DFT results

SevenNet-0 (machine-learned potential) predicts that Cd2MnNiS4 (space group P3m1) (1 + 1 superlattice) has a shear modulus (Hill average) of 13.03 GPa, a Young's modulus (Hill average) of 36.02 GPa, an elastic constant C11 of 67.54 GPa, an elastic constant C12 of 42.01 GPa, an elastic constant C13 of 36.27 GPa and an elastic constant C33 of 97.20 GPa.

MACE-MPA-0 (machine-learned potential) predicts that HfZr2MoN4 (space group Cm) has a shear modulus (Hill average) of 113.4 GPa, a Young's modulus (Hill average) of 297.6 GPa, a Poisson's ratio (Hill average) of 0.312, a longitudinal speed of sound in a polycrystal of 6.806 km/s, a transverse speed of sound in a polycrystal of 3.557 km/s and an elastic Debye temperature of 519.2 K.

PBE+D3(BJ) gives HfSeS (space group P3m1) (1 + 1 superlattice) a shear modulus (Hill average) of 27.90 GPa, a Young's modulus (Hill average) of 67.60 GPa and a Poisson's ratio (Hill average) of 0.212.

PET-MAD-S 1.6+D3(BJ) (machine-learned potential) predicts that ordered Ba0.5Sr0.5F2 (space group P4/mmm) (1 + 1 superlattice) has a shear modulus (Hill average) of 32.56 GPa and a Young's modulus (Hill average) of 84.12 GPa.

PET-MAD-S 1.6 (machine-learned potential) predicts that PdCd2Zn (space group Pmm2) has a shear modulus (Hill average) of 23.38 GPa, a Young's modulus (Hill average) of 64.48 GPa and a highest zone-centre vibration of the computed cell of 183.1 cm⁻¹.

SevenNet-0 (machine-learned potential) predicts that B2TaNbO8 (space group I-4m2) (1 + 1 superlattice) has a shear modulus (Hill average) of 138.9 GPa, a Young's modulus (Hill average) of 350.8 GPa, a highest zone-centre vibration of the computed cell of 935.8 cm⁻¹, a Poisson's ratio (Hill average) of 0.263, a longitudinal speed of sound in a polycrystal of 8.214 km/s and a transverse speed of sound in a polycrystal of 4.657 km/s.

SevenNet-l3i5 (machine-learned potential) gives hafnium germanate (HfGeO4) (space group Cmmm) a shear modulus (Hill average) of 107.5 GPa, a Young's modulus (Hill average) of 275.6 GPa, a highest zone-centre vibration of the computed cell of 757.6 cm⁻¹, a Poisson's ratio (Hill average) of 0.282, a longitudinal speed of sound in a polycrystal of 6.748 km/s and a transverse speed of sound in a polycrystal of 3.721 km/s.

SevenNet-l3i5 (machine-learned potential) gives HfZrN (space group Cmmm) (1 + 1 superlattice) a shear modulus (Hill average) of 55.77 GPa, a Young's modulus (Hill average) of 151.0 GPa, a highest zone-centre vibration of the computed cell of 472.9 cm⁻¹, a Poisson's ratio (Hill average) of 0.353, a longitudinal speed of sound in a polycrystal of 5.003 km/s and a transverse speed of sound in a polycrystal of 2.381 km/s.

PET-MAD-S 1.6+D3(BJ) (machine-learned potential) gives Mg2ZnCdTe4 (space group P-4m2) (1 + 1 superlattice) a shear modulus (Hill average) of 15.26 GPa, a Young's modulus (Hill average) of 40.64 GPa, an elastic constant C11 of 65.63 GPa, an elastic constant C12 of 20.48 GPa, an elastic constant C13 of 33.94 GPa and an elastic constant C33 of 54.87 GPa.

PBE predicts that Ba2AgAuBi2 (space group P-3m1) (2 + 2 superlattice) has a shear modulus (Hill average) of 21.12 GPa, a Young's modulus (Hill average) of 53.01 GPa, a Poisson's ratio (Hill average) of 0.255, a longitudinal speed of sound in a polycrystal of 2.813 km/s, a transverse speed of sound in a polycrystal of 1.614 km/s and an elastic Debye temperature of 164.7 K.

PET-OMat-S (machine-learned potential) predicts that FeCoPtNi (space group P4/mmm) has a shear modulus (Hill average) of 91.58 GPa, a Young's modulus (Hill average) of 236.4 GPa, an elastic constant C11 of 280.2 GPa, an elastic constant C12 of 132.9 GPa, an elastic constant C13 of 159.7 GPa and an elastic constant C33 of 232.9 GPa.

PET-MAD-S 1.6 (machine-learned potential) predicts that Nb6IrAu (space group P-4m2) (2 + 2 superlattice) has a shear modulus (Hill average) of 48.69 GPa and a Young's modulus (Hill average) of 133.2 GPa.

LDA predicts that zinc-blende GaAs (space group F-43m) has a shear modulus (Hill average) of 44.46 GPa, a Young's modulus (Hill average) of 111.6 GPa, an elastic constant C11 of 117.1 GPa, an elastic constant C12 of 55.48 GPa, an elastic constant C44 of 56.83 GPa and a Poisson's ratio (Hill average) of 0.255. Experiment gives GaAs (F-43m) a shear modulus of 46.6 GPa, a Young's modulus of 119 GPa (single crystal), a C11 of 118.77 GPa (β-ZnS type, single crystal, 298 K), a C12 of 53.72 GPa (single crystal, 300 K), a C44 of 59.4 GPa (zinc blende) and a Poisson's ratio of 0.24.

EAM (force field) gives ZrTaMo (space group Cmme) (2 + 2 superlattice) (remark: doubtful: it relaxed to a cell whose proportions differ from the given one's by over 8%) a shear modulus (Hill average) of 62.67 GPa, a Young's modulus (Hill average) of 167.9 GPa, a Poisson's ratio (Hill average) of 0.340, a longitudinal speed of sound in a polycrystal of 4.859 km/s, a transverse speed of sound in a polycrystal of 2.394 km/s and an elastic Debye temperature of 301.9 K.

PET-OMAD-S+D3(BJ) (machine-learned potential) predicts that WMoSe2S2 (space group P-6m2) (2 + 2 superlattice) has a shear modulus (Hill average) of 52.07 GPa, a Young's modulus (Hill average) of 128.1 GPa, an elastic constant C11 of 228.5 GPa, an elastic constant C12 of 57.37 GPa, an elastic constant C13 of 24.84 GPa and an elastic constant C33 of 103.3 GPa.

EAM (force field) gives Ni6FePt (space group R-3m) (2 + 2 superlattice) a shear modulus (Hill average) of 72.07 GPa and a Young's modulus (Hill average) of 191.7 GPa.